[HSE06+D3] triclinic SeTe2 (P1), (001) plane strained biaxially by +1%: mean atomic volume = 33 Å^3/atom
[HSE06] In2Ga2BAs5 (I-4m2): mean atomic volume = 23 Å^3/atom
[r²SCAN] tetragonal MgTl2SiTe4 (I-42m), -3% uniaxial strain parallel to [100]: mean atomic volume = 32 Å^3/atom
[PBEsol] tetragonal PtZnAu2 (I4/mmm): mean atomic volume = 16 Å^3/atom
[PBEsol] trigonal Zr2WN3 (P-3m1): mean atomic volume = 11 Å^3/atom
[optB88-vdW] tetragonal Mg2Y (I4/mmm): mean atomic volume = 26 Å^3/atom [experimental value: Mg2Y (P63/mmc): volume = 25.47 Å³/atom (diffraction)]
[rVV10] GaB2N2P (P3m1): mean atomic volume = 11 Å^3/atom
[N12] MgCd4Hg3S8 (P3m1): mean atomic volume = 25 Å^3/atom
[r²SCAN] B2 TiCo: mean atomic volume = 13 Å^3/atom
[SevenNet-l3i5+D3(BJ) (machine-learned potential)] monoclinic La3BiSe3 (C2/m): mean atomic volume = 35 Å^3/atom
[r²SCAN] tetragonal Rb2PoCl6 (I4/m): mean atomic volume = 32 Å^3/atom
[PBEsol] trigonal ordered AlAs0.75Sb0.25 (P3m1): mean atomic volume = 24 Å^3/atom
[r²SCAN] hexagonal BaPtTe (P-6m2): mean atomic volume = 29 Å^3/atom
[r²SCAN] Sc4NS3 (Cmmm): mean atomic volume = 16 Å^3/atom
[PBE0] rhombohedral Al5As3Bi2 (R3m): mean atomic volume = 26 Å^3/atom
[BEEF-vdW] trigonal MgZn2Se2Te (P3m1): mean atomic volume = 27 Å^3/atom